Task: estimate the GGA-PBE result for B3 AlSb (remark: doubtful).
Answer: static k value 13.3
As measured, it has a static permittivity of 11.21 (zincblende, 300 K).

Q: What does PBE+D3(BJ) give for W3MoS8 (space group P-6m2) (-1.5% biaxial strain in the (0001) plane)?
A: The static k value is 11.9.

Q: What does GGA-PBEsol give for Al4As3Sb (space group Amm2) (remark: doubtful)?
A: The static k value is 12.4.

Q: What does GGA-PBEsol give for K2GeF6 (space group P-3m1) (-1.5% uniaxial strain along [0001])?
A: The static k value is 7.2.

Task: estimate the GGA-PBEsol result for spinel MgY2S4 (space group Fd-3m).
Answer: static k value 13.1

Task: estimate the GGA-PBE result for chalcopyrite AgGaS2 (remark: doubtful).
Answer: static k value 10.5
In experiments on AgGaS2 (I-42d), the static permittivity is 8.41 (average over crystal directions).

Task: estimate the r²SCAN+D3(BJ)-ATM result for antifluorite Rb2Se (space group Fm-3m) (+0.8% biaxial strain in the (110) plane).
Answer: static k value 5.6

Task: estimate the GGA-PBE result for CsRbTiCl6 (space group F-43m).
Answer: static k value 8.5

Q: What does GGA-PBEsol give for the sodium bismuth sulfide NaBiS2 (space group R-3m)?
A: The static k value is 38.8.

Q: What does GGA-PBEsol give for the yttrium scandium indium nitride Y2ScInN4 (space group P2/m) ((001) plane strained biaxially by -1.6%) (remark: doubtful)?
A: The static k value is 53.8.

Task: estimate the GGA-PBE result for the gallium aluminum phosphide Ga5AlP6 (space group P3m1).
Answer: static k value 12.2

Q: What does GGA-PBEsol give for Al2PAs (space group R3m) (+1% biaxial strain in the (0001) plane)?
A: The static k value is 11.1.

Task: estimate the GGA-PBE result for the hafnium carbide HfC (space group P63mc) (remark: doubtful).
Answer: static k value 21.1

Task: estimate the GGA-PBEsol result for matlockite (PbFCl) (external pressure of 4 GPa).
Answer: static k value 24.3

Task: estimate the GGA-PBEsol result for rock-salt MgS (space group Fm-3m).
Answer: static k value 14.8
Measurements on MgS (Fm-3m) find a static permittivity of 11 (rock salt).

Task: estimate the GGA-PBE result for K2NiF4-type Sr2HfO4 (external pressure of 4 GPa).
Answer: static k value 63.6